CdPtRh<sub>2</sub> (space group Cmmm, #65) | PBEsol | lowest zone-center optical phonon frequency (negative if imaginary): 63.69 cm⁻¹
L10 IrTa | r2SCAN | atomic volume: 15.8 Å³/atom [experimental value: IrTa (Pmma): volume = 15.47 Å³/atom (diffraction)]
AlSc<sub>2</sub>Zn (space group P4/mmm, #123), under biaxial strain of +1% in the (110) plane | HSEsol | near-Fermi-level density of states (DOS, window half-width ≈ 0.2 eV): 0.413 states/eV per atom | ⟨v<sub>F</sub>⟩: 4.605 10⁵ m/s | energy difference ΔE with respect to the unstrained lattice: 2.432 meV/atom | mean in-plane stress σ<sub>∥</sub> (positive = tensile): 1.984 GPa
BaHgS<sub>2</sub> (space group R-3m, #166) | PBEsol (remark: without LO-TO splitting) | highest optical phonon frequency at Γ: 370 cm⁻¹
MgCuZn2 (space group Cmmm) | HSE06 | near-Fermi-level density of states (DOS, window half-width ≈ 0.2 eV): 0.279 states/eV per atom | ⟨v<sub>F</sub>⟩: 11.63 10⁵ m/s
CaCu<sub>2</sub>Se<sub>2</sub> (space group P-3m1, #164) | r²SCAN+SOC | E<sub>form</sub>: -0.97 eV atom⁻¹
chalcostibite CuS<sub>2</sub>Sb, -1.5% (001) biaxial strain, out-of-plane dimension fixed | r²SCAN0 | theoretical electronic band gap: 2.51 eV [experimental value: CuS2Sb (Pnma): band gap = 1.5 eV (direct, p-type)]
Ba<sub>2</sub>O<sub>4</sub>Si (space group I4/mmm, #139) | LAK | E<sub>form</sub>: -2.88 eV atom⁻¹ [experimental value: Ba2O4Si (Pnma): formation enthalpy = -2297 kJ/mol (298 K, calorimetry)]